Calculated properties

## KTlCl2 [P4/mmm, #123]
PBE results
direction-averaged optical dielectric constant: 3.239
static refractive index n(0) averaged over directions: 1.800

## double perovskite Ba2ZnWO6
PBEsol results
direction-averaged optical dielectric constant: 4.995
static refractive index n(0) averaged over directions: 2.235
extraordinary minus ordinary refractive index: 0.000

## Na4MoWO8 [F-43m]
r2SCAN results
direction-averaged optical dielectric constant: 2.770
static refractive index n(0) averaged over directions: 1.664
extraordinary minus ordinary refractive index: 0.000

## Sc2AlN3 [P2_1/m, #11]
r²SCAN+D3(BJ)-ATM results
remark: doubtful
direction-averaged optical dielectric constant: 7.962

## Zn3F2Br4 [I4/mmm, #139]
PBEsol results
direction-averaged optical dielectric constant: 3.632
static refractive index n(0) averaged over directions: 1.906

## K8SeS3 [Pm-3m, #221]
PBE results
direction-averaged optical dielectric constant: 3.154
static refractive index n(0) averaged over directions: 1.776
extraordinary minus ordinary refractive index: 0.000

## K2BiSbO6 [R3, #146]
PBE results
direction-averaged optical dielectric constant: 3.769
static refractive index n(0) averaged over directions: 1.941

## Ca2TiSnO6 [R3, #146]
PBEsol results
direction-averaged optical dielectric constant: 4.416
static refractive index n(0) averaged over directions: 2.102
extraordinary minus ordinary refractive index: -0.188

## BAl2N3 [Cm]
PBE results
direction-averaged optical dielectric constant: 4.775

## LiCa4B3N6 [Im-3m, #229]
PBEsol results
direction-averaged optical dielectric constant: 4.532
static refractive index n(0) averaged over directions: 2.129
extraordinary minus ordinary refractive index: 0.000

## BaSrZrTiO6 [I-4]
PBEsol results
direction-averaged optical dielectric constant: 5.536
static refractive index n(0) averaged over directions: 2.353
extraordinary minus ordinary refractive index: 0.009

## Sc3InAlN5 [R3m, #160]
PBEsol results
remark: doubtful
direction-averaged optical dielectric constant: 9.850
static refractive index n(0) averaged over directions: 3.138

## rutile MgF2 [P4_2/mnm, #136]
r²SCAN+D4 results
direction-averaged optical dielectric constant: 1.953
static refractive index n(0) averaged over directions: 1.397
extraordinary minus ordinary refractive index: 0.013
experimental value: electronic permittivity 1.9 (rutile), refractive index 1.378 (rutile), size of the birefringence 0.012 (single crystal, at 589.3 nm)

## 2H-PbI2
PBE+D3(BJ) results
direction-averaged optical dielectric constant: 6.274
static refractive index n(0) averaged over directions: 2.505
experimental value: electronic permittivity 5.9 (2H, along c), refractive index 2.7

## rhombohedral perovskite LaAlO3
PBEsol results
direction-averaged optical dielectric constant: 4.755
static refractive index n(0) averaged over directions: 2.180
extraordinary minus ordinary refractive index: -0.018
experimental value: electronic permittivity 4.51 (perovskite, single crystal, FTIR reflectivity with factorized TO-LO fit), refractive index 2 (single crystal, at 611 nm)

## Y2TaNbO8 [C2]
r²SCAN+D3(BJ)-ATM results
direction-averaged optical dielectric constant: 4.397
static refractive index n(0) averaged over directions: 2.097

## vacancy-ordered double perovskite Rb2TeBr6
PBE results
direction-averaged optical dielectric constant: 3.740
static refractive index n(0) averaged over directions: 1.934
extraordinary minus ordinary refractive index: 0.000

## In3AlGa2N6 [P31m, #157]
PBEsol results
remark: doubtful
direction-averaged optical dielectric constant: 7.324
static refractive index n(0) averaged over directions: 2.706

## Cs2Rb3KBr6 [Cmmm, #65]
PBE results
direction-averaged optical dielectric constant: 2.859
static refractive index n(0) averaged over directions: 1.691

## Lu2SO2 [Ima2]
PBEsol results
direction-averaged optical dielectric constant: 5.445
static refractive index n(0) averaged over directions: 2.333

## SrPbHfTiO6 [Pmm2, #25]
PBEsol results
direction-averaged optical dielectric constant: 5.720

## Al3GaN4 [Pm-3m, #221]
LDA results
direction-averaged optical dielectric constant: 5.766
static refractive index n(0) averaged over directions: 2.401
extraordinary minus ordinary refractive index: 0.000

## Tl3AsSe2S [Cm, #8]
r2SCAN results
remark: doubtful
direction-averaged optical dielectric constant: 9.141
static refractive index n(0) averaged over directions: 3.023

## HfWN2O2 [Pc, #7]
PBEsol results
remark: doubtful
direction-averaged optical dielectric constant: 10.46
static refractive index n(0) averaged over directions: 3.235

## CuAu-ordered AlGaN2
PBEsol+D3(BJ)-ATM results
direction-averaged optical dielectric constant: 5.179
experimental value: Al0.5Ga0.5N (alloy, P63mc): electronic permittivity 4.4 (film, in the basal plane, infrared ellipsometry)

## Na2Li2AgCl3Br2 [Imm2]
PBEsol results
direction-averaged optical dielectric constant: 3.378
static refractive index n(0) averaged over directions: 1.838

## Mg4SnSiO8 [F-43m]
r²SCAN+D3(BJ)-ATM results
direction-averaged optical dielectric constant: 3.160
static refractive index n(0) averaged over directions: 1.778
extraordinary minus ordinary refractive index: 0.000

## LiNbO3-type MgTiO3 [R3c, #161]
PBEsol results
direction-averaged optical dielectric constant: 5.157
static refractive index n(0) averaged over directions: 2.271
extraordinary minus ordinary refractive index: -0.109
experimental value: MgTiO3 (geikielite (hexagonal), R-3): refractive index 2.19 (mean index)

## CdMg3Te4 [Pm]
r²SCAN+D3(BJ) results
direction-averaged optical dielectric constant: 5.458
static refractive index n(0) averaged over directions: 2.336

## B6P5N [P31m]
r2SCAN results
direction-averaged optical dielectric constant: 8.495
static refractive index n(0) averaged over directions: 2.914

## GaAlP2 [Pmn2_1, #31]
PBEsol results
direction-averaged optical dielectric constant: 9.415
static refractive index n(0) averaged over directions: 3.068

## Ge3Si3N8 [Pm, #6]
PBEsol results
direction-averaged optical dielectric constant: 4.709
static refractive index n(0) averaged over directions: 2.170